| formula | symmetry | case | theory | result | measured |
|---|---|---|---|---|---|
| GaInPAs | P3m1 | -3% [0001] uniaxial strain | LDA | ΔE vs. the undeformed cell 9.342 meV per atom; stress along the uniaxial loading direction (positive for tension) -4.220 GPa | - |
| AlNbO4 | Imm2 | +2% biaxial strain in the (001) plane | GLLB-SC | calculated E_g (direct) 6.341 eV | - |
| In7N2P3As2 | Cm | -0.5% biaxial strain in the (010) plane | GFN1-xTB (tight binding) | ΔE vs. the undeformed cell 0.330 meV per atom; mean in-plane stress σ_∥ (positive = tensile) -0.465 GPa | - |
| intermetallic MoFePt2 | Pmmm | - | PBEsol | formation enthalpy -0.25 eV atom⁻¹ | - |
| ZnCl2 (zinc dichloride) | - | two-dimensional structure | PBE | calculated energy gap 4.73 eV | - |
| Ag | Fm-3m | - | LDA | mean magnitude of the group velocity on the Fermi surface 14.63 10⁵ m/s; shear modulus (VRH average) 39.32 GPa; Hill Young's modulus E_H 107.6 GPa; elastic stiffness constant C11 160.8 GPa; elastic stiffness constant C12 124.5 GPa; elastic stiffness constant C44 65.58 GPa | shear modulus = 27 GPa, Young's modulus = 82.7 GPa (fcc), C11 = 124 GPa (A1, single crystal, 298 K, adiabatic), C12 = 90.7 GPa (fcc, single crystal, 298 K, adiabatic), C44 = 46.1 GPa (single crystal) |
| ordered Cd0.5Hg0.5Se | P4/mmm | starting from the Amm2 structure | LAK | calculated energy gap 0.00 eV | - |
| NaLiZr4O8 (sodium lithium zirconium oxide) | F-43m | - | AM05 | DOS within ~0.4 eV of E_F 0.262 states/eV per atom | - |
| SrO (strontia) | P4/nmm | - | r2SCAN+rVV10 | cell volume per atom 16.2 Å³ per atom | SrO (Fm-3m): volume = 14.99 Å³/atom (diffraction) |
| PbSi2 (lead silicide) | C2/m | under biaxial strain of +1.6% in the (001) plane | PBE | DOS within ~0.2 eV of E_F 0.089 states/eV per atom; ΔE vs. the undeformed cell 4.330 meV per atom; mean in-plane stress σ_∥ (positive = tensile) 1.601 GPa | - |
| YTaO4 (yttrium tantalate) | P-4m2 | under 7.5 GPa pressure | GW (G0W0@PBE) | calculated E_g (direct) 4.203 eV | YTaO4 (C2/c) at ambient pressure: optical gap = 5.0 eV (single crystal, absorption edge from Tauc plots of polarized transmittance) |
| Pb2ZrTiO6 (PZT 50/50) | I4/m | under biaxial strain of +2% in the (110) plane | PBEsol | hole effective mass (harmonic mean over directions) 0.468 m_e; ΔE vs. the undeformed cell 10.16 meV per atom; mean in-plane stress σ_∥ (positive = tensile) 6.303 GPa | - |